Computed values

## As3La3P2SbSc3 (space group Cm)
HSE12s results
N(E) within ~0.4 eV of EF: 0.093 states/eV per atom

## CoMnV6 (space group Amm2)
r²SCAN+rVV10 results
N(E) within ~0.4 eV of EF: 0.852 states/eV per atom
energy relative to the P4/mmm ordering: 4.086 meV/atom

## Ca5Ga2P4 (space group Cmce), at 8 GPa
OFR2 results
N(E) within ~0.4 eV of EF: 0.213 states/eV per atom

## FeMnTi2 (space group P4/mmm), P4/mmm order with 33% unlike pairs
GGA-PBEsol results
N(E) within ~0.4 eV of EF: 0.789 states/eV per atom
electron spin polarization in an energy window around EF: -27.38 %
highest spin magnetic moment among all atomic sites: 0.642 μB
magnetocrystalline anisotropy energy (positive for an easy axis): 0.014 meV/atom
uniaxial magnetocrystalline anisotropy constant Ku (positive for easy axis): 0.174 MJ/m³
M_orb for the most magnetic atomic species: 0.014 μB

## C12H12Br2Cl2AuN2 (space group P-1), +2.4% uniaxial strain along [100]
rVV10 results
N(E) within ~0.4 eV of EF: 0.091 states/eV per atom

## NbSSe (space group P-3m1), P-3m1 order with 12% unlike pairs
GFN1-xTB (tight binding) results
N(E) within ~0.4 eV of EF: 0.988 states/eV per atom
relative energy taking the P-3m1 atomic ordering with 25% unlike-species pairs as zero: -53.88 meV/atom

## Ti3VC2P2 (space group P-3m1)
r²SCAN-L results
N(E) within ~0.4 eV of EF: 0.452 states/eV per atom

## Cu8PbPt6Sn (space group P-1)
HSE results
N(E) within ~0.4 eV of EF: 0.235 states/eV per atom

## TaMo3Se8 (space group P-6m2)
LDA+SOC results
N(E) within ~0.4 eV of EF: 0.205 states/eV per atom

## Ag3Zn8 (space group C2/m)
GGA-PBEsol results
N(E) within ~0.4 eV of EF: 0.240 states/eV per atom

## In5Ni (space group I4/mcm), +1.5% biaxial strain in the (001) plane
GGA-PBEsol results
N(E) within ~0.4 eV of EF: 0.348 states/eV per atom
strain-induced change in total energy: 1.464 meV/atom
half-trace of the in-plane stress tensor (compression negative): 0.880 GPa

## Au4V (space group C2/m)
HSE results
N(E) within ~0.4 eV of EF: 0.227 states/eV per atom
highest spin magnetic moment among all atomic sites: 2.504 μB
measured: Au4V (I4/m): ordered moment 1 μB (for V, pulsed-field magnetization)

## ScCo2Sn (space group Fm-3m)
r²SCAN results
N(E) within ~0.4 eV of EF: 0.578 states/eV per atom
electron spin polarization in an energy window around EF: -3.70 %
highest spin magnetic moment among all atomic sites: 0.889 μB
M_orb for the most magnetic atomic species: 0.028 μB
measured: ordered moment 0.55 μB (for Co, magnetization at 5 K)

## SrCoAlO6 (space group P-31c), on the lattice of SrCoGaO6
GGA-PBEsol results
remark: doubtful: two programs disagree under PBEsol
N(E) within ~0.4 eV of EF: 1.146 states/eV per atom
electron spin polarization in an energy window around EF: -2.46 %
highest spin magnetic moment among all atomic sites: 0.239 μB

## Au2MnPt9 (space group P4/mmm), +1.5% biaxial strain in the (100) plane
GGA-PBEsol results
N(E) within ~0.4 eV of EF: 0.992 states/eV per atom
electron spin polarization in an energy window around EF: 7.69 %
highest spin magnetic moment among all atomic sites: 3.683 μB
strain-induced change in total energy: 4.549 meV/atom
half-trace of the in-plane stress tensor (compression negative): 3.147 GPa

## NbMo3Se6Te2 (space group P3m1)
OFR2 results
N(E) within ~0.4 eV of EF: 0.264 states/eV per atom

## ordered GaSb0.5PAs0.5 (space group Pmm2), on the lattice of Ga2AlP2As
GGA-PBEsol results
N(E) within ~0.4 eV of EF: 0.451 states/eV per atom

## Ni2Pt7 (space group P-31m), spins alternating (0001) planes
PBEsol+SOC results
N(E) within ~0.4 eV of EF: 1.517 states/eV per atom
highest spin magnetic moment among all atomic sites: 0.614 μB
max. abs. orbital moment on a single atom: 0.106 μB
total energy minus that of the run with ferromagnetic starting moments: 15.46 meV per Ni atom

## USn3 (space group P4/mmm), +1.5% biaxial strain in the (110) plane
HSE results
N(E) within ~0.4 eV of EF: 0.440 states/eV per atom

## ordered In0.625Ga0.375As (space group C2/m)
OFR2 results
remark: doubtful
N(E) within ~0.4 eV of EF: 0.491 states/eV per atom

## LiZrNiIn (space group P4/nmm)
SG4 results
N(E) within ~0.4 eV of EF: 0.582 states/eV per atom
energy relative to the F-43m ordering: 211.2 meV/atom

## CHf4NO2 (space group P4/mmm)
mTASK results
N(E) within ~0.4 eV of EF: 0.314 states/eV per atom

## IrSiZr (space group Pnma)
WC results
N(E) within ~0.4 eV of EF: 0.538 states/eV per atom

## ordered CaNiSi0.75Ge0.25 (space group R3), +4.5% biaxial strain in the (0001) plane, other dimensions held
r²SCAN results
N(E) within ~0.4 eV of EF: 0.379 states/eV per atom
strain-induced change in total energy: 40.28 meV/atom
half-trace of the in-plane stress tensor (compression negative): 6.712 GPa

## Zr10NbW (space group P-1)
HSE results
N(E) within ~0.4 eV of EF: 1.068 states/eV per atom

## N7Ru3Ti2Zr2 (space group R3m), -1.5% biaxial strain in the (0001) plane
r²SCAN results
N(E) within ~0.4 eV of EF: 0.341 states/eV per atom
strain-induced change in total energy: 7.871 meV/atom
half-trace of the in-plane stress tensor (compression negative): -7.711 GPa

## AsGa2In4N5 (space group P3m1)
r²SCAN results
N(E) within ~0.4 eV of EF: 0.154 states/eV per atom

## S8SnTi2Zr (space group C2/m), +1.5% shear strain between [010] and [001]
GFN1-xTB (tight binding) results
N(E) within ~0.4 eV of EF: 0.497 states/eV per atom
strain-induced change in total energy: 0.210 meV/atom
τ_shear: 0.205 GPa

## AsFePdPt4 (space group P4/mmm), on the lattice of FePt4PdP
N12 results
N(E) within ~0.4 eV of EF: 0.586 states/eV per atom
highest spin magnetic moment among all atomic sites: 3.173 μB

## ordered HfV3Si0.5Ge1.5 (space group C2)
OFR2 results
N(E) within ~0.4 eV of EF: 0.856 states/eV per atom

## IrRu2Ti3 (space group I4/mmm), I4/mmm order with 67% unlike pairs
GGA-PBEsol results
N(E) within ~0.4 eV of EF: 0.904 states/eV per atom
energy relative to the P4/mmm ordering: -7.192 meV/atom

## MnAg7 (space group I4/mmm)
GGA-PBEsol results
N(E) within ~0.4 eV of EF: 0.404 states/eV per atom
highest spin magnetic moment among all atomic sites: 4.039 μB